compound & symmetry & case & theory & remark & result & observed \\
\hline
CdIn2GeN4 & I-42m & (110) surface & r2SCAN meta-GGA & - & surface energy 1.59 J/m2 & - \\
Mg2In2S5 & P-3m1 & - & r2SCAN meta-GGA & - & formation energy -1.16 eV/atom & - \\
CrSe$_4$Ti$_2$ & C2/m & - & r2SCAN meta-GGA & - & volume 20.3 Å³/atom & - \\
BaCrO4 & Pnma & gap: HSE06, wavelength: 589, thickness: 500 & r2SCAN with independent particles and HSE06's gap, at 589 nm & - & refractive index at 589 nm, if that lies below the direct gap 2.09; birefringence at 589 nm, if that lies below the direct gap 0.044 & - \\
Ba$_2$N$_2$Zn & I4/mmm & - & r2SCAN meta-GGA & - & density 5.43 g/cm³; energy above competing phases -55 meV/atom; cohesive energy 3.64 eV/atom & - \\
F$_5$NiZn & C2/c & - & r2SCAN+U & - & density 4.47 g/cm³; energy above competing phases 31 meV/atom & - \\
Ag$_2$In$_5$Na(1 0 3) & Immm & - & r2SCAN meta-GGA & - & work function 3.98 eV & - \\
NaRh6Sb4 & P-6m2 & - & r2SCAN+rVV10 & - & bulk modulus 160 GPa & - \\
BiCHf$_3$ & Cmcm & - & r2SCAN+rVV10 & - & bulk modulus 134 GPa & - \\
Cu$_2$MgS$_2$Se$_2$Si & C2 & - & derived from AMSET without the carriers' screening of phonons (r2SCAN's bands fitted to HSE06's, with spin-orbit coupling), and from the phonons' Boltzmann equation (r2SCAN) & - & peak figure of merit with electrons at 600 K for the lattice scaled from 300 K 0.14 & - \\
Ba$_3$Cr$_2$Se$_6$ & R$\bar{3}$c & - & r2SCAN meta-GGA & - & shear modulus 27 GPa; Young's modulus 69 GPa & - \\
Sc$_2$O$_2$S (scandium oxysulphide) & P6$_3$/mmc & - & r2SCAN meta-GGA & - & theoretical Kane energy of the transition across the least direct gap 0.00 eV & - \\
Cl$_5$DyK$_2$ & Pnma & - & r2SCAN+rVV10 & - & shear modulus 15 GPa; Young's modulus 37 GPa & - \\
LiRhGeO4 & Imma & (101) surface & r2SCAN meta-GGA & - & surface energy 1.27 J/m2 & - \\
Al$_2$SiTe & P$\bar{3}$m1 & - & r2SCAN+rVV10 & - & volume 26.0 Å³/atom & - \\
AgBa$_2$InO$_4$ & P4/mbm & - & r2SCAN meta-GGA & - & theoretical band gap 1.79 eV & - \\
Y4CdS2 & Cmcm & - & r2SCAN meta-GGA & - & bulk modulus 74 GPa & - \\
Ca$_4$O$_6$Pt & R$\bar{3}$c & - & r2SCAN meta-GGA & - & volume 12.8 Å³/atom & volume = 12.87 Å³/atom (296 K, diffraction) \\
Ag$_6$O$_8$Te(01$\bar{1}$2) & R$\bar{3}$ & - & r2SCAN meta-GGA & - & surface energy 0.52 J/m2 & - \\
Nb$_3$S$_2$Te$_4$ & C2/m & - & r2SCAN+rVV10 & - & magnetic moment 0.00 μB/atom & - \\
Al$_{12}$InMg$_{16}$ & I$\bar{4}$3m & - & r2SCAN meta-GGA & - & magnetic moment 0.00 μB/atom & - \\
BaGa$_2$Rh$_3$ & P6/mmm & - & r2SCAN meta-GGA & - & bulk modulus 126 GPa & - \\
IO$_6$ScSr & P$\bar{3}$1c & - & r2SCAN meta-GGA & - & formation energy -2.09 eV/atom & - \\
ordered Mg$_{0.75}$Zn$_{0.25}$O & Pmn2$_1$ & - & AMSET without the carriers' screening of phonons (r2SCAN's bands fitted to HSE06's, with spin-orbit coupling) & - & share of polar phonons in the pure crystal's scattering of holes at 900 K 75 %; ratio of the best axis's peak power factor with holes at 900 K by AMSET to the worst axis's at that doping 1.9; peak power factor with holes at 900 K by AMSET along the best axis 1.6 μW/(cm K²); conductivity with 10¹⁹ holes per cm³ at 900 K by AMSET 0.00 S/cm; mobility with 10¹⁹ holes per cm³ at 900 K by AMSET 0.0 cm²/(V s) & - \\
Au$_3$Cd$_4$K & P4/mmm & - & r2SCAN meta-GGA & - & shear modulus 9 GPa; Young's modulus 27 GPa & - \\
baddeleyite-type tantalum oxide nitride & - & - & r2SCAN meta-GGA & - & static dielectric constant 25.2 & - \\
Li2BeSiS4 & Pc & (032) surface & r2SCAN meta-GGA & perhaps lowered by a distortion & surface energy 0.44 J/m2 & - \\
KIrS2 & R-3m & - & HSE06 hybrid DFT & - & theoretical least direct gap 2.51 eV & - \\
Se$_8$Zr$_5$ & Cm & - & r2SCAN+rVV10 & - & volume 23.6 Å³/atom & - \\
Pm$_2$Se$_3$ & Pnma & - & Boltzmann equation in the hybrid HSE06 & - & share of the lattice thermal conductivity that is tunnelling between modes at 300 K by the Boltzmann equation in HSE06 9.38 %; ratio of the lattice thermal conductivity in HSE06 at 300 K in the best direction to that in the worst 1.61; lattice thermal conductivity in HSE06 at 300 K in the worst direction 1.78 W/(m K); mean width of the phonons, as a share of their frequency, in HSE06 at 300 K 1.3 %; mean lattice thermal conductivity at 300 K by the Boltzmann equation in HSE06 2.15 W/(m K) & - \\
Cu$_6$Mn$_9$O$_{20}$ & P$\bar{1}$ & gap: HSE06, wavelength: 248, period: 100, width: 30, height: 150 & Meep, on r2SCAN+U with the gap of HSE06 & - & wire-grid extinction ratio at 248 nm 28.5 dB; wire-grid transmittance at 248 nm 46 % & - \\
chalcopyrite silver gallium ditelluride & - & - & r2SCAN+rVV10 & - & magnetic moment 0.00 μB/atom & - \\